Simulation summary

[PBE] trigonal V-Cu-Al compound V2CuAl in P3m1: calculated band gap = 0.0 eV
[PBEsol] hexagonal Na-Ba-Bi compound NaBaBi in P-62m: calculated band gap = 0.4 eV
[HSE06@PBE] WMoS4, sheet, +1% uniaxial strain along a shortest lattice vector: calculated band gap = 2.4 eV
[PBE] rhombohedral AsRuO3 in R3m, (0001) plane strained biaxially by +0.8%: calculated band gap = 0.0 eV
[r²SCAN] monoclinic indium aluminum nitride In3AlN4 in Pm, (001) plane strained biaxially by -3%: calculated band gap = 0.8 eV
[B3PW91] PbCdS2 in Cm, at 1.5 GPa (remark: doubtful: the run may have ended in a false, metastable or unconverged electronic or spin state): calculated band gap = 0.0 eV
[LDA] cubic PbCsBr3 in Pm-3m: calculated band gap = 1.6 eV
[PBE] chalcopyrite AlAgSe2, (100) plane strained biaxially by -4.5%: calculated band gap = 1.2 eV; vs experimental value: unstrained AlAgSe2 (I-42d): band gap 2.7 eV (powder, diffuse reflectance)
[GW (G0W0 from PBE)] 2H-SiC in P63mc, at 10 GPa: calculated band gap = 3.1 eV; vs experimental value: SiC (2H, P63mc) at ambient pressure: band gap 3.3 eV (298 K, indirect, approximate)
[PBEsol] pyrochlore Mn2Y2O7, in the ferromagnetic phase: calculated band gap = 1.1 eV
[rSCAN] trigonal SiGe15 in P3m1: calculated band gap = 0.3 eV
[HSE06@PBE] monoclinic AlB2N3 in Cm, under +3.6% shear between [010] and [100]: calculated band gap = 3.8 eV
[GW (G0W0 from PBEsol)] rhombohedral MoSTe in R3m, (0001) in-plane biaxial strain of +3.6%, no out-of-plane cell relaxation: calculated band gap = 0.5 eV
[optB88-vdW] trigonal W2SeTe3 in P3m1: calculated band gap = 0.7 eV
[PBEsol] orthorhombic GeSi2O6 in C222: calculated band gap = 4.4 eV
[HSE06@PBE] trigonal magnesium zinc oxide MgZn2O3 in P3m1, ordered P3m1 structure with 33% unlike-atom pairs: calculated band gap = 3.1 eV; vs experimental value: MgZn2O3 (alloy, P63mc): band gap 3.99 eV (film, optical transmission)
[HSE06] orthorhombic TiSiO4 in Cmmm: calculated band gap = 2.7 eV
[HSEsol] orthorhombic Mg6SiSnGe in Imm2, (010) plane strained biaxially by +1.6% (remark: doubtful: the step to a band edge, which was taken from another method's bands, may not hold here): calculated band gap = 0.3 eV
[PBE0] AgGaSeS in I212121, on the lattice of AgInSeS: calculated band gap = 2.0 eV; vs experimental value: AgGaSeS (alloy, I-42d): band gap 2.33 eV (nanostructure, UV-vis absorption edge extrapolation)
[PBEsol] monoclinic Ta2TiGe2Si4 in C2: calculated band gap = 0.0 eV
[PBE] rhombohedral indium gallium aluminum oxide InGa2AlO6 in R3: calculated band gap = 3.0 eV
[PBE] rhombohedral lanthanum indium scandium oxide LaInSc2O6 in R3, lattice fixed to that of LaYSc2O6: calculated band gap = 3.1 eV
[optB86b-vdW] cubic Cu-Zn compound CuZn in Pm-3m, lattice fixed to that of AuZn: calculated band gap = 0.0 eV; vs experimental value: unstrained CuZn (Pm-3m): band gap 0 eV (metallic, no gap)
[PBE] orthorhombic HgZnSeTe in Pmm2, lattice fixed to that of CdHgSeTe: calculated band gap = 0.0 eV